Computed values

ordered Hg₀.₅Zn₀.₅S [P3m1, trigonal] | PET-OMat-S (machine-learned potential) | C44 22.49 GPa
B3AlP4 [Cm] | r²SCAN | density 2.776 g/cm³ | ⟨dNN⟩ 2.013 Å | a-axis length 11.22 Å | lattice constant b 3.347 Å | c lattice constant 5.920 Å | lattice parameter β (conventional cell) 99.44 deg
WMo5 [P2/m] | PET-OMat-S (machine-learned potential) | atomic volume 15.9 A^3/atom
ordered In₀.₅Al₀.₅N [P3m1, trigonal], +0.75% biaxial strain parallel to (0001) | PW91 | calculated direct gap Eg,dir 1.096 eV; vs lab value: In0.5Al0.5N (alloy, wurtzite, P63mc): optical gap 2.56 eV (film, sputtered on sapphire, degenerate n-type 10^20-10^21 cm-3, Burstein-Moss shifted)
Mn₂FeNi [P4/mmm, tetragonal] | LAK | near-Fermi-level density of states (DOS, window half-width ≈ 0.2 eV) 0.552 states/eV per atom | spin polarization near the Fermi level -59.17 % | highest spin moment of any atom 3.761 μB
2H-SiC, initial structure: wurtzite | PBEsol | ΔE (vs. P3m1 phase) 2.98 meV/atom
SrPbZrHfO₆ [I4̄, tetragonal] | HSE06 | calculated direct gap Eg,dir 4.573 eV
Zr₃AlC₂ MAX phase | PET-OMAD-S (machine-learned potential) | atomic volume 15.6 A^3/atom
BaSrTi2O6 [Fm-3m], +0.75% biaxial strain in the (001) plane | rigid-ion Morse (force field) | strain energy Es 0.981 meV/atom | ⟨σ∥⟩ (tension positive) 1.663 GPa
TaPbSe₂ [P6̄m2, hexagonal], at 2 GPa | PBEsol | atomic volume 23.1 A^3/atom; vs lab value: TaPbSe2 (P-6m2) at ambient pressure: volume 23.96 Å³/atom (diffraction)
ordered Ga₀.₂₅Al₀.₇₅Sb [Cc, monoclinic] | LDA | hole effective mass mh* harmonically averaged over directions 0.123 m₀
Mn2PI [R-3m] | PBE | E_f -0.23 eV atom⁻¹
In₂NAs [P4̄m2, tetragonal] | PBE | frequency of the lowest Γ-point optical mode (negative values denote imaginary frequencies) 69.38 cm^-1
ScTaCl₈ [P2, monoclinic], biaxially strained by +2% in the (001) plane, cell otherwise fixed | HSE06 (remark: doubtful: it includes the strain energy of another functional's geometry) | strain energy Es -5.143 meV/atom
ordered InSe₀.₂₅S₀.₇₅ [P3m1, trigonal] | PET-OMat-S+D3(BJ) (machine-learned potential) | frequency of the lowest Γ-point optical mode (negative values denote imaginary frequencies) 20.00 cm^-1
ordered Ge₀.₂₅Si₀.₇₅ [R3m, rhombohedral], +1.5% biaxial strain parallel to (0001) | GFN1-xTB (tight binding) | calculated bandgap energy 0.31 eV
In₂SbBi [R3m, rhombohedral], +1.6% biaxial strain parallel to (0001) | PBEsol | strain component in the direction normal to (0001) -1.113 %
SiO₂ [P6₂22, hexagonal], -2% biaxial strain parallel to (112̄0) | PET-MAD-S 1.6 (machine-learned potential) | strain energy Es 6.933 meV/atom | ⟨σ∥⟩ (tension positive) -4.065 GPa
Na₂MnNb₂O₇ [Cmcm, orthorhombic] | r²SCAN | net magnetic moment μ 0.00 μ_B/atom
ordered In₀.₅Ga₁.₅O₃ [R3, rhombohedral], +2.4% biaxial strain parallel to (0001) | HSE06@PBE | calculated bandgap energy 3.34 eV; vs lab value: In0.5Ga1.5O3 (alloy, monoclinic beta-Ga2O3 type (dominant), C2/m): band gap 4.55 eV (film)
Cs₄HfSnCl₁₂ [R3̄m, rhombohedral], -3% biaxial strain parallel to (101̄0) | LDA | calculated direct gap Eg,dir 2.277 eV
NiAgGa2 [Amm2] | MACE-MPA-0 (machine-learned potential) | frequency of the lowest Γ-point optical mode (negative values denote imaginary frequencies) 38.95 cm^-1
NaAgO [I4/mmm, tetragonal], uniaxial strain ∥ [001]: -2% | PBE | atomic volume 17.6 A^3/atom; vs lab value: unstrained NaAgO (I4/mmm): volume 17.43 Å³/atom (diffraction)
HfZrTi₂O₈ [C222, orthorhombic], uniaxial strain ∥ [010]: -3% | PET-MAD-S 1.6 (machine-learned potential) | strain energy Es 4.756 meV/atom | stress along the uniaxial loading direction (positive for tension) -3.940 GPa